1. triclinic Ni4HCl in P-1, lattice parameters set to V4HCl values: GGA-PBEsol near-Fermi-level density of states (DOS, window half-width ≈ 0.2 eV) 1.340 states/eV per atom, spin polarization near the Fermi level -74.09 %, maximum spin magnetic moment on a single atom 0.724 μ_B
2. hexagonal MnB2 in P6/mmm: PET-OMat-S (machine-learned potential) mean atomic volume 7.5 A^3/atom; vs experiment: volume = 7.93 Å³/atom (diffraction)
3. orthorhombic RuOS in Pmn2_1, +0.8% equibiaxial strain in (001): HSE06@PBE calculated minimum direct band gap 2.905 eV
4. SnO, sheet, -1.2% biaxial strain in its plane: WC conduction band minimum below the vacuum level 2.37 eV
5. orthorhombic Mg3PAs in Pmm2: HSE06@PBE calculated electronic band gap 1.92 eV
6. TaNb3N4 in Pmm2, +1.5% uniaxial strain along [010]: CHGNet 0.3.0+D3(BJ) (machine-learned potential) mean atomic volume 10.9 A^3/atom
7. orthorhombic ordered Mg0.5Zn0.5Sn2O5 in Amm2: r²SCAN Hill shear modulus 61.99 GPa, Hill-averaged Young's modulus 164.3 GPa, polycrystalline Poisson's ratio ν (Hill average) 0.325, isotropic aggregate VP 6.433 km/s, aggregate shear-wave velocity VS 3.276 km/s
8. ZrTi3O8 in C222: GGA-PBEsol mean atomic volume 12.1 A^3/atom
9. hexagonal InNbC2 in P6_3mc, +2.4% equibiaxial strain in (11-20): GGA-PBEsol mean atomic volume 15.7 A^3/atom
10. trigonal CdZn2S3 in P3m1, +2.4% equibiaxial strain in (0001): PBE0 calculated electronic band gap 3.09 eV
11. orthorhombic Ni3Cu3Sn2 in Amm2, +2.4% equibiaxial strain in (100): MACE-MPA-0 (machine-learned potential) energy relative to the unstrained structure 8.845 meV/atom, average in-plane stress (σxx + σyy)/2 (tensile > 0) 4.013 GPa
12. cubic IrSi in P2_13, lattice parameters set to NiSi values: GGA-PBE (remark: doubtful) near-Fermi-level density of states (DOS, window half-width ≈ 0.2 eV) 0.064 states/eV per atom
13. rhombohedral Zr3Mo3Si2 in R32: PBEsol+SOC near-Fermi-level density of states (DOS, window half-width ≈ 0.2 eV) 1.069 states/eV per atom
14. trigonal CdMn3Te4 in P-3m1, +3% [11-20] uniaxial strain, lateral dimensions fixed: SevenNet-0 (machine-learned potential) (remark: not the ground state) energy relative to the unstrained structure 4.086 meV/atom, stress along the uniaxial loading direction (positive for tension) 1.687 GPa
15. tetragonal Ba3RuNiO7 in I4mm: r²SCAN calculated k-mesh bandgap (can be wider than the actual bandgap, values under 0.1 eV given as 0) 0.00 eV
16. W2PtNi in Pmmm: r²SCAN mean atomic volume 14.3 A^3/atom